Simulation summary

Compound	Space group	System	Functional	Remark	Result	lab value
Hg3CaF8	#221	-	mBJ	-	conduction-band effective mass 0.60 mₑ	-
Mg2BaLi2Si2	#166	-	HSE06 hybrid DFT	-	V/N 22.4 Å³/atom	volume = 22.52 Å³/atom (293 K, diffraction)
delafossite AlAgO2	#166	-1% isotropic strain within the (0001) plane	LAK	-	E_strain 3.064 meV atom⁻¹; average in-plane stress (tensile positive) -4.022 GPa	-
MgHgF4	P4/mmm	-	BLYP	doubtful: the cell is unstable against strain in DFT	C11 129.8 GPa; C12 105.9 GPa; C13 65.68 GPa; C33 212.8 GPa; C44 -41.81 GPa	-
Ta2HfC2	#71	-	PET-MAD-S 1.6 (machine-learned potential)	-	V/N 13.6 Å³/atom	-
HgPdTl2Cl6	#12	+1.5% shear, axes [001] and [010]	r2SCAN meta-GGA	without LO-TO splitting	highest optical phonon frequency at Γ 353 cm-1	-
Zn4S2SeTe	#6	[100] axis strained by +1.6%, remaining dimensions unchanged	WC	-	theoretical E_g 0.72 eV	-
Sn3RhIr2Mg3	#189	keeping the Mg3Ir2RhGa3 lattice	r2SCAN meta-GGA	-	electron-phonon resistivity at 300 K 12.8 μΩ cm	-
CrLi2OCl5	#8	-	HSE06 hybrid DFT	-	theoretical density 2.095 g cm⁻³; mean nearest-neighbor separation 2.104 Å; unit-cell parameter a 6.658 Å; b 10.98 Å; lattice parameter c 6.277 Å; β angle of the conventional unit cell 116.5 deg	-
CuAg2Sn	C2/m	-	DFT (PBEsol)	-	unit-cell parameter a 5.666 Å; b 5.674 Å; lattice parameter c 4.183 Å; theoretical density 9.830 g cm⁻³; mean nearest-neighbor separation 2.833 Å; average nearest-neighbor distance around Cu (CN = 12) 2.876 Å	-
Ni2Co2AsP	#74	-	WC	doubtful: it includes the strain energy of another functional's geometry	energy of mixing ΔE_mix (reference states: CoNiP and CoNiAs, both in space group P4/nmm) 12.84 meV atom⁻¹	-
Pd2ZrCeSb2	#12	under uniaxial strain of -1.5% in the [11-20] direction	HSE06 hybrid DFT	-	largest on-site spin moment 0.990 Bohr magnetons	-
Sr2CaPbS4	P2/m	-	r2SCAN meta-GGA	-	theoretical minimum direct band gap 2.919 eV	-
ScRh2NiB	P4/mmm	-	r2SCAN meta-GGA	-	V/N 13.0 Å³/atom	-
Ruddlesden-Popper TiSr2O4	#139	+1% isotropic strain within the (110) plane	rigid-ion Morse (force field)	-	wavenumber of the lowest-lying optical phonon at the Brillouin zone centre (negative if imaginary) 102.4 cm-1	-
Be2Si2P3As	#5	-	r2SCAN meta-GGA	-	conduction-band effective mass 0.35 mₑ	-